* trigonal Al-Cu compound AlCu [No. 156]: GGA-PBEsol (ρλ)_c 9.621 10⁻¹⁶ Ω m²
* C15 Pt$_{2}$Y, on the lattice of LaPt2: r²SCAN theoretical band gap 0.00 eV [experimental value: unstrained Pt2Y (C15, Fd-3m): band gap = 0 eV (a metal, no gap)]
* tetragonal indium yttrium aluminum nitride InYAl$_{2}$N$_{4}$ [No. 82]: GGA-PBEsol static k value 11.4
* rhombohedral magnesium zinc selenide MgZnSe$_{2}$ [No. 166]: GGA-PBE (remark: doubtful) harmonic average of the effective mass of holes over crystal directions 0.599 m_e
* InF3 [R-3c]: GGA-PBEsol theoretical band gap 4.11 eV [experimental value: band gap = 8.2 eV]
* HfPtSi [F-43m], +0.75% biaxial strain in the (111) plane: SevenNet-l3i5 (machine-learned potential) atomic volume 19.0 Å³/atom [experimental value: unstrained HfPtSi (Pnma): volume = 15.91 Å³/atom (diffraction)]
* zincblende BeSe, -0.75% uniaxial strain along [111]: GFN1-xTB (tight binding) elastic strain energy 0.589 meV per atom, longitudinal stress in uniaxial tension (+) or compression (−) -1.504 GPa
* cubic CdTe, +2% biaxial strain in the (001) plane: PET-OMAD-S (machine-learned potential) atomic volume 34.7 Å³/atom [experimental value: unstrained CdTe (F-43m): volume = 34.01 Å³/atom (diffraction)]
* tetragonal potassium silver chloride KAgCl$_{2}$ [No. 123]: GGA-PBE atomic volume 26.4 Å³/atom
* orthorhombic barium silicide BaSi [No. 63], on the lattice of SrSi: GGA-PBE mean magnitude of the group velocity on the Fermi surface 2.920 10⁵ m/s
* orthorhombic hafnium aluminum boride HfAlB$_{4}$ [No. 47]: DFT-LDA atomic volume 8.9 Å³/atom
* cubic palladium silicide Pd$_{2}$Si [No. 225]: GGA-PBEsol crystal density 8.837 g/cm3, nearest-neighbor distance averaged over all atoms 2.450 Å, cell length a 5.658 Å, mean bond length between the Pd site and its 10 nearest neighbours 2.677 Å [experimental value: Pd2Si (hexagonal, large cell, P-62m): density = 9.46 g/cm³]
* cubic BN [No. 216], +1.2% uniaxial strain along [110]: GGA-PBEsol average electron effective mass 0.38 m_e
* Heusler SnNi$_{2}$Lu [No. 225]: vdW-DF-cx atomic volume 15.9 Å³/atom [experimental value: volume = 15.97 Å³/atom (diffraction)]
* SiSn [P-6m2], +2.25% biaxial strain in the (0001) plane: GGA-PBEsol modulus of rigidity (Hill average) 34.58 GPa, modulus of elasticity (Hill average) 84.86 GPa, elastic tensor component C$_{11}$ 100.6 GPa, elastic tensor component C$_{12}$ 28.90 GPa, elastic tensor component C$_{13}$ 20.19 GPa, elastic tensor component C$_{33}$ 127.2 GPa
* tetragonal SrFI [No. 129]: GGA-PBEsol (remark: without LO-TO splitting) maximum zone-center phonon frequency (no LO-TO splitting) 289 cm^-1